Simulation summary

When Pt substituting for Fe in FeLiP [P4/nmm] (1/8 substitution) is calculated with r2SCAN meta-GGA, the lattice constant a is 3.721 Å, the lattice constant c is 5.819 Å, the mean distance from the doped site to its 4 nearest neighbours is 2.347 Å and the change in volume per atom is 2.255 %.

When Bi substituting for Nb (site 1 of 3) in Nb5TaN6 [R32] (dopant: Bi, 5%) is calculated with r2SCAN meta-GGA, the lattice constant a is 5.132 Å, the lattice constant c is 17.41 Å, the mean distance from the doped site to its 6 nearest neighbours is 2.434 Å and the change in volume per atom is 1.643 %.

We ran r2SCAN meta-GGA on NbBiCa2O6 [Amm2] and found that its lattice constant a is 7.421 Å, its lattice constant b is 5.958 Å and its lattice constant c is 9.504 Å.

We ran DFT (PBEsol) on ZnNaF3 [Pnma] and found that its lattice constant a is 5.600 Å, its lattice constant b is 7.757 Å, its lattice constant c is 5.404 Å, its density is 4.113 g/cm³, its mean distance to the nearest neighbour is 2.082 Å and its shortest distance between two atoms is 2.030 Å. As measured, it has a = 5.579, b = 7.765, c = 5.409 Å (293 K, diffraction, on the paper's own axes).

When TiAl [C2/m] is calculated with DFT (PBEsol), the lattice constant a is 9.995 Å, the lattice constant b is 2.939 Å, the lattice constant c is 4.737 Å, the density is 3.913 g/cm³, the mean distance to the nearest neighbour is 2.739 Å and the β of the conventional cell is 114.1 °. In the lab, TiAl (P4/mmm) shows a density of 3.91 g/cm³.

When Sb substituting for Te in SnGeSeTe [Pmn21] (dopant: Sb, 12.5%) is calculated with rev-vdW-DF2, the lattice constant a is 4.127 Å, the lattice constant b is 11.50 Å, the lattice constant c is 4.684 Å, the mean distance from the doped site to its 6 nearest neighbours is 3.149 Å and the change in volume per atom is -0.627 %.

We ran DFT (PBEsol) on Cu substituting for Pd (site 2 of 2) in Pd3Co4 [C2/m] (dopant: Cu, 6.67%) and found that its lattice constant a is 11.04 Å, its lattice constant b is 2.613 Å, its lattice constant c is 6.351 Å, its mean distance from the doped site to its 12 nearest neighbours is 2.623 Å and its change in volume per atom is -0.752 %.

When Mo4ZrHf [F-43m] is calculated with DFT (PBEsol), the lattice constant a is 7.514 Å.

We ran r2SCAN meta-GGA on Zn2Sn3O8 [P63mc] and found that its lattice constant a is 6.264 Å and its lattice constant c is 9.309 Å.

When alpha-Mg3Bi2 [P-3m1] is calculated with DFT (PBEsol), the lattice constant a is 4.658 Å, the lattice constant c is 7.328 Å, the density is 5.920 g/cm³, the mean distance to the nearest neighbour is 2.957 Å and the shortest distance between two atoms is 2.913 Å. When Mg3Bi2 (P-3m1) is measured, a = 4.654, c = 7.388 Å (synchrotron powder XRD) and the density is 5.94 g/cm³ (hexagonal).

When scheelite-type ZnCaF4 is calculated with DFT (PBE), the lattice constant a is 5.351 Å, the lattice constant c is 11.22 Å, the density is 3.750 g/cm³, the mean distance to the nearest neighbour is 2.025 Å and the shortest distance between two atoms is 1.958 Å. Experimentally, it has a = 5.279, c = 11.021 Å (scheelite).

We ran r2SCAN+D3(BJ) on Cl substituting for S (site 2 of 3) in ZrTiS3Se [P3m1] (1 in 12) and found that its lattice constant a is 3.561 Å, its lattice constant c is 11.71 Å, its mean distance from the doped site to its 3 nearest neighbours is 2.640 Å and its change in volume per atom is -0.416 %.

When N substituting for O in KPd2O3 [R-3m] (1 in 12) is calculated with DFT (PBE), the lattice constant a is 6.215 Å, the lattice constant c is 18.61 Å, the mean distance from the doped site to its 3 nearest neighbours is 1.983 Å and the change in volume per atom is 0.154 %.

We ran DFT (PBEsol) on AlIn2P2Sb [P3m1] and found that its lattice constant a is 4.198 Å and its lattice constant c is 10.38 Å.

When W2ZnCdO8 [P2] is calculated with DFT (PBEsol), the lattice constant a is 4.838 Å, the lattice constant b is 5.843 Å and the lattice constant c is 5.004 Å.

When Zn2PI [R3m] is calculated with PBE+D3(BJ), the lattice constant a is 4.044 Å, the lattice constant c is 21.30 Å, the density is 4.768 g/cm³, the mean distance to the nearest neighbour is 2.403 Å and the mean spacing of the layers is 7.099 Å.

We ran DFT (PBEsol) on Se substituting for S in a sheet of TaS2 (1/24 substitution) and found that its lattice constant a is 3.332 Å, its height between the outermost atoms is 3.279 Å, its mean distance from the doped site to its 3 nearest neighbours is 2.589 Å and its change in area per atom is 0.227 %.

We ran r2SCAN+D3(BJ) on InSb3Te6 [R3m] and found that its lattice constant a is 4.279 Å and its lattice constant c is 61.16 Å.

We ran r2SCAN meta-GGA on Ga substituting for Al (site 2 of 4) in AgAl [Pm] (1 in 16) and found that its lattice constant a is 5.593 Å, its lattice constant b is 2.912 Å, its lattice constant c is 8.078 Å, its mean distance from the doped site to its 12 nearest neighbours is 2.854 Å and its change in volume per atom is 0.140 %.

We ran DFT (PBEsol) on As5SbSe2Te7 [P3m1] and found that its lattice constant a is 4.015 Å and its lattice constant c is 28.62 Å.

When TiZrSe4 [P2/m] is calculated with PBE+D3(BJ), the lattice constant a is 5.928 Å, the lattice constant b is 3.613 Å and the lattice constant c is 6.265 Å.

When ZrCS [C2/m] is calculated with DFT (PBE), the lattice constant a is 8.039 Å, the lattice constant b is 3.595 Å, the lattice constant c is 6.762 Å, the density is 4.907 g/cm³, the mean distance to the nearest neighbour is 1.918 Å and the β of the conventional cell is 110.4 °.

We ran PBE+D3(BJ) on BiSbTe3 [P2/m] and found that its lattice constant a is 7.505 Å, its lattice constant b is 4.325 Å, its lattice constant c is 10.30 Å, its density is 7.309 g/cm³, its mean distance to the nearest neighbour is 3.053 Å and its β of the conventional cell is 104.1 °.

We ran r2SCAN meta-GGA on C38-type AlMnGe and found that its lattice constant a is 3.859 Å and its lattice constant c is 5.978 Å. In the lab, it shows a = 3.91, c = 5.943 Å (tetragonal, X-ray diffraction).

When Pb substituting for Al in AlInMgO4 [R3m] (1/4 substitution) is calculated with DFT (PBEsol), the lattice constant a is 3.353 Å, the lattice constant c is 25.53 Å, the mean distance from the doped site to its 5 nearest neighbours is 2.182 Å and the change in volume per atom is 6.045 %.

We ran DFT (PBEsol) on K2GeAs2 [Ibam] and found that its lattice constant a is 6.943 Å, its lattice constant b is 13.27 Å and its lattice constant c is 6.549 Å. When it is measured, a = 7.028, b = 13.292, c = 6.548 Å (diffraction, on the paper's own axes).

We ran r2SCAN meta-GGA on ZnCd3Te4 [P-43m] and found that its lattice constant a is 6.445 Å.

When MoTaO4 [P21/c] is calculated with DFT (PBE), the lattice constant a is 5.114 Å, the lattice constant b is 5.074 Å, the lattice constant c is 5.079 Å, the density is 8.595 g/cm³, the mean distance to the nearest neighbour is 2.027 Å and the β of the conventional cell is 91.93 °.

When Sb substituting for Te in 1T-PtTe2 (dopant: Sb, 5.56%) is calculated with PBE+D3(BJ), the lattice constant a is 4.048 Å, the lattice constant c is 5.079 Å, the mean distance from the doped site to its 3 nearest neighbours is 2.700 Å and the change in volume per atom is -0.578 %.

When N substituting for C (next to 3 Nb and 3 Ta) in Ta2NbTi2C5 [R3m] (dopant: N, 20%) is calculated with r2SCAN meta-GGA, the lattice constant a is 3.120 Å, the lattice constant c is 38.15 Å, the mean distance from the doped site to its 6 nearest neighbours is 2.247 Å and the change in volume per atom is -0.798 %.

When Al2NiNb [I-4m2] is calculated with DFT (PBE), the lattice constant a is 3.805 Å, the lattice constant c is 8.198 Å, the density is 5.751 g/cm³, the mean distance to the nearest neighbour is 2.691 Å and the shortest distance between two atoms is 2.691 Å.

We ran rev-vdW-DF2 on Sb substituting for Te (site 3 of 3) in Mo2SeTe3 [P3m1] (1 in 12) and found that its lattice constant a is 3.465 Å, its lattice constant c is 13.74 Å, its mean distance from the doped site to its 3 nearest neighbours is 2.777 Å and its change in volume per atom is -0.913 %.